| Formula | Space group | Case | Theory | Remark | Result | expt. |
|---|---|---|---|---|---|---|
| HfZr2TiN4 | P2/m | - | PET-OMAD-S (machine-learned potential) | - | formation energy per atom -1.94 eV/atom | - |
| Cs2MoZnF6 | Fm-3m | - | HSE | - | highest spin magnetic moment among all atomic sites 1.148 μ_B | - |
| YSc3InN5 | Imm2 | at 5 GPa | GGA-PBE | - | mean atomic volume 12.2 Å³ per atom | - |
| Ti4AlCN4 | R3m | - | PET-OMat-S (machine-learned potential) | - | minimum optical phonon frequency ω<sub>min</sub> at the Γ point (imaginary modes negative) 108.4 cm⁻¹ | - |
| Hf<sub>8</sub>CN<sub>3</sub> | C222, #21 | at a pressure of 4 GPa | PW91 | - | calculated band-gap energy 0.00 eV | - |
| SnBiSbTe4 | - | sheet | GGA-PBE | - | mean 2D Young's modulus 73.18 N/m | - |
| LiNi2Si3 | I41/amd | - | GGA-PBE | - | highest spin magnetic moment among all atomic sites 0.000 μ_B | - |
| Al<sub>3</sub>PAs<sub>2</sub> | Imm2, #44 | +2% strain along [100], no Poisson relaxation | PBEsol0 | - | calculated smallest valence-to-conduction band gap at the same k-point 3.070 eV | - |
| PbHfSrBaO<sub>6</sub> | Pmm2, #25 | - | MACE-MPA-0 (machine-learned potential) | - | formation energy per atom -2.66 eV/atom | - |
| FeSeO<sub>4</sub> | Cmcm, #63 | - | HSE | not the ground state | net magnetic moment μ 0.33 μB/atom | - |
| Cu | Fm-3m | - | GFN1-xTB (tight binding) | - | mean atomic volume 14.0 Å³ per atom | volume = 11.81 Å³/atom (diffraction) |
| wurtzite ZnSe | P6<sub>3</sub>mc, #186 | - | r2SCAN+D3(BJ) | - | calculated smallest valence-to-conduction band gap at the same k-point 2.025 eV | band gap = 2.79 eV (hexagonal) |